Calculated properties

- monoclinic ZrO2 in P21/c: r2SCANh volume 11.7 Å³ per atom [measured: volume 11.70 Å³/atom (diffraction)]
- dipotassium hexaiodorhenate in P2_1/c, #14: r2SCAN+rVV10 volume 38.3 Å³ per atom [measured: K2ReI6 (Pc): volume 38.75 Å³/atom (295 K, diffraction)]
- silver(III) fluoride in R-3c, #167: GGA-PBE volume 16.9 Å³ per atom
- SnMg4BaSb2 in R-3m, #166: vdW-DF-cx volume 29.5 Å³ per atom
- SrP2 in P2_1/c, #14: r²SCAN volume 24.5 Å³ per atom
- MgTiN2 in P3m1: GGA-PBE volume 11.1 Å³ per atom
- Cr2Pb3O8 in C2/c, #15: r2SCAN+U volume 15.3 Å³ per atom
- AsI3 in Fdd2: r2SCAN+D4 volume 39.6 Å³ per atom [measured: AsI3 (R-3): volume 40.19 Å³/atom (diffraction)]
- potassium calcium trifluoride in R-3c, #167: r2SCAN0 volume 16.6 Å³ per atom
- PtCo2O5 in C2/c, #15: r²SCAN volume 9.6 Å³ per atom
- Zn3Sm in R-3m, #166: GGA-PBE volume 18.9 Å³ per atom
- TaLaBa2As5 in P2_1/m, #11: r²SCAN volume 26.5 Å³ per atom
- sodium nickel dioxide in P2/c, #13: r²SCAN volume 9.8 Å³ per atom [measured: NaNiO2 (C2/m): volume 9.98 Å³/atom (diffraction)]
- Mn5K2O10 in C2/m, #12: r2SCAN+U volume 11.5 Å³ per atom
- Be2Al2O5 in C2221: r²SCAN volume 8.0 Å³ per atom
- ZnYCsTe3 in Cmcm, #63: r2SCAN+rVV10 volume 35.6 Å³ per atom [measured: volume 35.46 Å³/atom (153 K, diffraction)]
- CuFeC2N2 in R3m, #160: r²SCAN volume 13.2 Å³ per atom
- NbReO6 in P21/m: r²SCAN volume 14.6 Å³ per atom
- sperrylite (platinum diarsenide): GGA-PBE volume 18.5 Å³ per atom [measured: volume 17.70 Å³/atom (diffraction)]
- MgCs2Br4 in Pnma, #62: r2SCAN+rVV10 volume 38.2 Å³ per atom
- CdSb2O6 in P6_3/mcm, #193: r²SCAN volume 13.2 Å³ per atom
- RhCuSe4 in P2_1/c, #14: r²SCAN volume 18.8 Å³ per atom
- L21 InCu2Er: GGA-PBE volume 18.0 Å³ per atom [measured: volume 17.58 Å³/atom (diffraction)]
- lanthanum nickel dicarbide in I4_1md, #109: r²SCAN volume 14.3 Å³ per atom